DFT results

| formula | space group | system | theory | atomic volume [Å³ per atom] | experiment |
|---|---|---|---|---|---|
| wolframite-type MgWO4 | P2/c | - | PET-OMat-S+D3(BJ) (machine-learned potential) | 11.2 | volume = 10.98 Å³/atom (diffraction) |
| YCuHfS4 | Imma | - | DFT (r2SCAN) | 21.5 | - |
| WC-type MoN | P-6m2 | - | r²SCAN+rVV10 | 10.1 | MoN (P63mc): volume = 10.01 Å³/atom (diffraction) |
| Zr8AgAuIn2 | C2/m | - | OFR2 | 21.2 | - |
| IrNiIn4 | P4/mmm | - | HISS | 20.2 | - |
| Mg3VO4 | P2/c | -1.2% (100) biaxial strain | DFT (r2SCAN) | 9.3 | - |
| Fr2MoOBr5 | I4mm | - | DFT (r2SCAN) | 36.2 | - |
| YAsO3 | R3m | - | DFT (LDA) | 16.5 | - |
| PtAu2 | P-3m1 | - | DFT (PBEsol) | 16.3 | - |
| Hf2PtS6 | P-3m1 | +1% uniaxial strain along [11-20] | rVV10 | 21.7 | - |
| HgGaS2 | I4/mcm | - | hybrid DFT (HSE06) | 22.9 | - |
| In6AlN7 | I-4m2 | - | DFT (r2SCAN) | 14.8 | - |
| BiTaO4 | Cmc21 | - | SevenNet-0+D3(BJ) (machine-learned potential) | 13.8 | BiTaO4 (Pnna): volume = 13.72 Å³/atom (diffraction) |
| Hg3Zn2S5 | Imm2 | - | PET-MAD-S 1.6 (machine-learned potential) | 23.3 | - |
| Pb2Fe2OS2F2 | I4/mmm | -1% (001) biaxial strain | hybrid DFT (HSE06) | 16.6 | - |
| Sc2SbTe | R-3m | - | PET-OMat-S (machine-learned potential) | 25.6 | - |
| RbCuS | P63/mmc | - | hybrid DFT (HSE06) | 23.8 | - |
| L12 TiPd3 | Pm-3m | -1.5% biaxial strain in the (111) plane | SevenNet-l3i5 (machine-learned potential) | 14.9 | unstrained TiPd3 (Pm-3m): volume = 13.94 Å³/atom (diffraction) |
| Ga5AlP6 | C222 | - | PET-OMat-S (machine-learned potential) | 20.9 | - |
| Ni2SnGe3 | Pn-3m | - | DFT (LDA) | 15.9 | - |
| Al5P2As3 | I-4m2 | +1% biaxial strain in the (110) plane | DFT (r2SCAN) | 22.1 | - |
| AgCuF6 | P312 | - | HISS | 11.7 | - |
| CuHg2GaSe4 | I-42m | - | PET-OMat-S (machine-learned potential) | 26.4 | - |
| AuInPd2 | P4/mmm | - | DFT (PBEsol) | 16.4 | - |